1. ordered TiS₀.₅Se₁.₅ (space group Pm), uniaxially strained by -3% along [100]: BEEF-vdW density of states within about 0.2 eV of the Fermi level 0.244 states/eV per atom, energy relative to the unstrained cell 1.306 meV/atom, uniaxial stress, positive in tension -0.498 GPa
2. La₂Rh₄NiPdB₂ (space group I4/mmm), uniaxially strained by +1.5% along [001]: MACE-MPA-0 (machine-learned potential) energy relative to the unstrained cell 1.784 meV/atom, uniaxial stress, positive in tension 2.424 GPa
3. CaMgGe (space group P4/nmm): PET-MAD-S 1.6 (machine-learned potential) shear modulus (Hill average) 37.36 GPa, Young's modulus (Hill average) 88.96 GPa, elastic constant C11 102.5 GPa, elastic constant C12 13.40 GPa, elastic constant C13 28.53 GPa, elastic constant C33 85.48 GPa
4. NbPd (space group Pmma), at the lattice parameters of VPd: HISS (remark: without LO-TO splitting) top optical phonon 320 cm-1
5. AuAgCl₆ (space group P312): PBE0 calculated smallest direct gap 1.586 eV
6. beta-AgAlO₂: GW (G₀W₀@PBEsol) calculated band gap 2.23 eV; vs experiment: band gap = 2.83 eV
7. MoZn₂Al (space group P4/mmm), under +4.5% shear between [100] and [001]: PBEsol+DMFT largest lasting moment of a d shell in the paramagnet 0.299 μB, largest instantaneous moment of a d shell 1.704 μB, mass enhancement of the quasiparticles 1.227
8. Pt₅Cu (space group P4/mmm): DFT-HSE06 density of states within about 0.2 eV of the Fermi level 1.085 states/eV per atom
9. GaGeP (space group P3m1), under +3% shear between [0001] and [112̄0]: BLYP (remark: doubtful: the gap is so narrow that the bands may be crossed or inverted) calculated band gap 0.03 eV
10. SiC (space group Imm2), at 5 GPa: DFT-r2SCAN longest distance from C to its first shell of neighbours 1.608 Å, change in volume -2.296 %
11. LuGaO₃ (space group R32): DFT-PBEsol mean electron mass 0.31 m_e
12. halite (NaCl), +2.4% (110) biaxial strain: QSGW calculated band gap 9.19 eV; vs experiment: unstrained NaCl (Fm-3m): band gap = 8.97 eV
13. MgLu₂GeO₆ (space group R3), +2.4% (0001) biaxial strain: DFT-r2SCAN lattice constant a 5.457 Å, lattice constant c 13.25 Å, density 7.913 g/cm³, mean distance to the nearest neighbour 1.993 Å, shortest distance from O to its first shell of neighbours 1.898 Å, longest distance from O to its first shell of neighbours 2.316 Å
14. HfMoSe₂Te₂ (space group P3m1): r2SCAN+rVV10 density 7.525 g/cm³, mean distance to the nearest neighbour 2.669 Å, lattice constant a 3.654 Å, lattice constant c 13.12 Å, mean distance from the Mo site to its 6 nearest neighbours 2.670 Å
15. Sn6SSe3Te2 (space group Pmm2): DFT-PBEsol (remark: without LO-TO splitting) top optical phonon 182 cm-1
16. NbSnSeTe₃ (space group P3m1): r2SCAN+rVV10 lowest optical phonon at the zone centre (negative if imaginary) 11.51 cm⁻¹
17. Fr₂MoCuI₆ (space group Fm3̄m): DFT-HSE06 (remark: not the ground state) volume 38.8 Å³/atom
18. MgSnBr₆ (space group R3̄), +3% (0001) biaxial strain: DFT-r2SCAN static permittivity 12.0
19. Y₂AgSi (space group Amm2): DFT (LDA) energy of formation -0.60 eV/atom
20. NiAs-type MgSe (space group P63/mmc), -1.5% biaxial strain in the (0001) plane: DFT-r2SCAN strain normal to the (0001) plane 0.571 %
21. ordered Sr₂Sb₀.₅As₀.₅ (space group P4/mmm): PET-OMat-S (machine-learned potential) bulk modulus 30 GPa
22. Ge₅SSe₃Te (space group R3m): DFT-r2SCAN mean electron mass 0.25 m_e
23. ordered Mo₀.₅W₀.₅S₃ (space group C2/m): DFT-HSE06 (remark: doubtful: the cell and its end members may not have kept one structure) energy of mixing from MoS3 and WS3 in the Imma structure -3.738 meV/atom
24. LuSc3In4 (space group I4/mmm): DFT-HSE06 density of states within about 0.2 eV of the Fermi level 0.637 states/eV per atom
25. LuSi₂TaO₈ (space group I4̄): r2SCAN-L calculated smallest direct gap 3.660 eV
26. Ca₃Mg (space group Pm3̄m): DFT-PBEsol lowest optical phonon at the zone centre (negative if imaginary) 122.0 cm⁻¹
27. La₂IrRh (space group Fm3̄m): DFT-PBEsol bulk modulus 106 GPa
28. VSi2 (space group Fddd), on the lattice of TiSi2: DFT-HSE06 lowest optical phonon at the zone centre (negative if imaginary) 166.8 cm⁻¹
29. MgThN₂ (space group Pmmn): DFT-HSE06 lattice constant a 3.677 Å, lattice constant b 4.305 Å, lattice constant c 7.940 Å, density 7.513 g/cm³, mean distance to the nearest neighbour 2.256 Å, mean distance from Mg to its 4 nearest neighbours 2.224 Å
30. Hf2PbC (space group P63/mmc): SevenNet-0 (machine-learned potential) energy of formation -0.69 eV/atom
31. Cu₂Ga₂Se₃S (space group C2): MS-B86bl volume 21.3 Å³/atom
32. wurtzite BeO (space group P63mc): DFT-r2SCAN energy relative to the zinc blende structure -7.32 meV/atom